Calculated properties

Crystal; Symmetry; Case; measured; Method; Remark; Result
Mn2SnS4; Cmmm; +1.2% biaxial strain in the (001) plane; -; r²SCAN; -; largest atomic spin magnetic moment 4.313 μB
germanium nitride; P31c; +2% biaxial strain in the (10-10) plane; -; GGA-PBEsol; -; "E(ε) − E(0) 10.06 meV atom⁻¹; average in-plane stress (σ_xx + σ_yy)/2 (tensile > 0) 6.361 GPa"
Al2B4N3As3; Amm2; -; -; r2SCAN+rVV10; -; average volume per atom 15.2 A^3/atom
MoReP2Cl2; P-6m2; -; -; PBE+D3(BJ); -; lowest zone-centre optic mode frequency (negative when imaginary) -78.45 cm⁻¹
HgMg3S2Se2; P3m1; -; -; GGA-PBEsol; -; "elastic tensor component C13 37.31 GPa; elastic tensor component C33 84.24 GPa; elastic tensor component C44 13.28 GPa; VRH Poisson's ratio 0.366; longitudinal sound velocity v_l (polycrystalline) 4.245 km/s; polycrystalline shear wave velocity 1.952 km/s"
galena (PbS); Fm-3m; -; volume = 25.98 Å³/atom (200 K, diffraction); GGA-PBEsol; -; average volume per atom 25.6 A^3/atom
α-tungsten trioxide; P4/nmm; -3% biaxial strain in the (001) plane; unstrained WO3 (P4/nmm): volume = 13.83 Å³/atom (diffraction); SevenNet-0 (machine-learned potential); -; average volume per atom 14.1 A^3/atom
CdZnSSe; R3m; -; -; GGA-PBEsol; -; average volume per atom 23.5 A^3/atom
iron selenide; P63mc; -; FeSe (P4/nmm): formation enthalpy = -75.3 kJ/mol (298 K); rev-vdW-DF2; -; heat of formation 0.07 eV atom⁻¹
Ga4Te3Se; P3m1; +2.25% biaxial strain in the (0001) plane; -; PET-OMAD-S+D3(BJ) (machine-learned potential); -; "E(ε) − E(0) 7.830 meV atom⁻¹; average in-plane stress (σ_xx + σ_yy)/2 (tensile > 0) 1.989 GPa"
SbBP2; P3m1; -; -; GGA-PBEsol; -; electronic density of states near the Fermi level (within about 0.4 eV) 0.274 states/eV per atom
CsNaF2; R-3m; -; -; CHGNet 0.3.0+D3(BJ) (machine-learned potential); -; average volume per atom 19.3 A^3/atom
NaLiFe2Sb2; P4mm; -; -; GGA-PBEsol; doubtful; spin polarization near the Fermi level 31.54 %
MgCu2; Fd-3m; -2.25% biaxial strain in the (111) plane, other dimensions held; -; GGA-PBEsol; doubtful; E(ε) − E(0) 12.27 meV atom⁻¹
Li5AgO2S; P4/mmm; -1.5% uniaxial strain along [100]; -; optB88-vdW; -; electron effective mass m* 0.96 m_e
Pd2GeSi; Pmc21; -; -; GGA-PBEsol; -; heat of formation -0.53 eV atom⁻¹
AuSbSn2; P-3m1; -; -; vdW-DF-cx; -; electronic density of states near the Fermi level (within about 0.2 eV) 0.461 states/eV per atom
Al2PSb; P4/mmm; -; -; DFT-LDA; -; heat of formation -0.04 eV atom⁻¹
LuYAl2O6; R32; -; -; GGA-PBE; -; heat of formation -3.31 eV atom⁻¹
Mg2ZnO3; P-3m1; +2% biaxial strain in the (0001) plane, other dimensions held; -; DFT-LDA; -; lowest zone-centre optic mode frequency (negative when imaginary) 133.3 cm⁻¹
Bi3As5; R3m; at 1 GPa; -; GGA-PBEsol; doubtful; electronic density of states near the Fermi level (within about 0.2 eV) 0.087 states/eV per atom
Mo2SeTe3; P3m1; -; -; rev-vdW-DF2; -; theoretical band-gap energy 0.53 eV
MgZn3O4; P3m1; +1.6% biaxial strain in the (0001) plane, other dimensions held; -; GGA-PBEsol; -; "m_h* (harmonic average over directions) 0.598 m_e; E(ε) − E(0) 5.601 meV atom⁻¹; average in-plane stress (σ_xx + σ_yy)/2 (tensile > 0) 4.839 GPa"
CdZnTe2; P-4m2; -3% biaxial strain in the (001) plane, other dimensions held; -; GGA-PBE; doubtful; "mean clamped-ion dielectric constant 8.940; n_avg (long-wavelength limit, mean over directions) 2.990"
wurtzite SiGe; -; -2.25% uniaxial strain along [1-100]; -; Tersoff (force field); -; lowest zone-centre optic mode frequency (negative when imaginary) 126.8 cm⁻¹
2H-gallium arsenide; -; -; GaAs (phase not stated): bulk modulus = 75.5 GPa (298 K, cubic, from single-crystal elastic constants); DFT-LDA; -; bulk modulus B_0 73 GPa
Mn2P2S3Se3; R3; -0.5% biaxial strain in the (0001) plane; unstrained MnPS1.5Se1.5 (alloy, layered rhombohedral, MnPSe3 type, R-3): ordered moment = 4.37 μB (for Mn, 15 K, neutron magnetic PDF); r2SCAN+rVV10; -; "largest atomic spin magnetic moment 4.369 μB; E(ε) − E(0) 0.459 meV atom⁻¹; average in-plane stress (σ_xx + σ_yy)/2 (tensile > 0) -0.666 GPa"
CoV2; Fm-3m; -; -; r²SCAN; -; "electronic density of states near the Fermi level (within about 0.2 eV) 1.523 states/eV per atom; average Fermi velocity 2.457 10⁵ m/s"
Ga4Sn3Pb; I-42m; -; -; RPBE; -; heat of formation 0.11 eV atom⁻¹
cadmium telluride; P63/mmc; -; -; PET-OMat-S (machine-learned potential); doubtful: it includes the strain energy of another functional's geometry; energy relative to wurtzite 215.8 meV atom⁻¹
AlB3P4; P-43m; +0.5% uniaxial strain along [111]; -; GFN1-xTB (tight binding); -; average volume per atom 14.4 A^3/atom
Ca2CuO2Br2; -; sheet, +2.4% biaxial strain in its plane; -; DFT-LDA; -; theoretical band-gap energy 0.00 eV